TlGaTe2 (I4/mcm): theory against experiment

Lattice constant c: calculated: r2SCAN 6.885 Å; PBE0 6.888 Å; LDA 6.685 Å; PBEsol 6.766 Å; AM05 6.804 Å; MS2 6.808 Å; OFR2 6.813 Å; PBE 6.929 Å; revTPSS 6.825 Å; B3LYP 7.062 Å; r²SCAN+D3 6.838 Å; BLYP 7.148 Å; HSE06 6.885 Å; revPBE 7.022 Å | experiment: 6.865 Å; 6.858 Å (TlSe type, 298 K, X-ray powder diffraction)
Lattice thermal conductivity at 300 K: calculated: Boltzmann equation in PBEsol 0.54 W/(m K); r²SCAN+rVV10 0.69 W/(m K) | experiment: 0.5 W/(m K) (thermal conductivity, TlSe type)
Band gap: calculated: vdW-DF3-opt2 0.18 eV; BLYP 0.73 eV; r²SCAN0 1.86 eV; GW (G0W0@PBE) 1.10 eV; r2SCAN 0.88 eV; PBEsol 0.12 eV; WC 0.48 eV; optB88-vdW 0.34 eV; PBE 0.54 eV; RPBE 0.82 eV; r²SCAN+rVV10 0.67 eV; HSE06 0.90 eV; PBE0 1.61 eV; LDA 0.00 eV | experiment: 0.84 eV (thermal gap from electrical transport)
Debye temperature: calculated: PBE+D3 160 K; r²SCAN+rVV10 161 K; HSE06 144 K; PBEsol 159.6 K; PBE 136.1 K; PET-OMat-S (machine-learned potential) 131.9 K; PBE0 146 K; r2SCAN 149 K; rev-vdW-DF2 153 K; OFR2 155 K; LDA 167 K; r²SCAN0 154 K; vdW-DF-cx 163 K; r²SCAN+D4 156 K | experiment: 155 K (TlSe type)
Volume: calculated: HSE06 31.75 Å³/atom; vdW-DF-cx 29.78 Å³/atom; AM05 30.27 Å³/atom; OFR2 30.19 Å³/atom; PBE0 31.71 Å³/atom; PBEsol 29.47 Å³/atom; PBE 32.35 Å³/atom; LAK 35.02 Å³/atom; r2SCAN 31.76 Å³/atom; LDA 28.18 Å³/atom; optB88-vdW 31.69 Å³/atom; WC 29.32 Å³/atom; revPBE+D3 29.37 Å³/atom; RPBE 35.14 Å³/atom | experiment: 30.48 Å³/atom (diffraction)
Lattice constant a: calculated: r²SCAN+D4 8.509 Å; LDA 8.237 Å; PBE 8.642 Å; r2SCAN 8.59 Å; PBE0 8.582 Å; rev-vdW-DF2 8.469 Å; r²SCAN+D3 8.482 Å; B3LYP 8.943 Å; PBEsol 8.348 Å; revPBE 8.838 Å; BEEF-vdW 8.753 Å; HSE06 8.589 Å; r²SCAN+rVV10 8.465 Å; AM05 8.438 Å | experiment: 8.43 Å (TlSe type, 298 K, X-ray powder diffraction)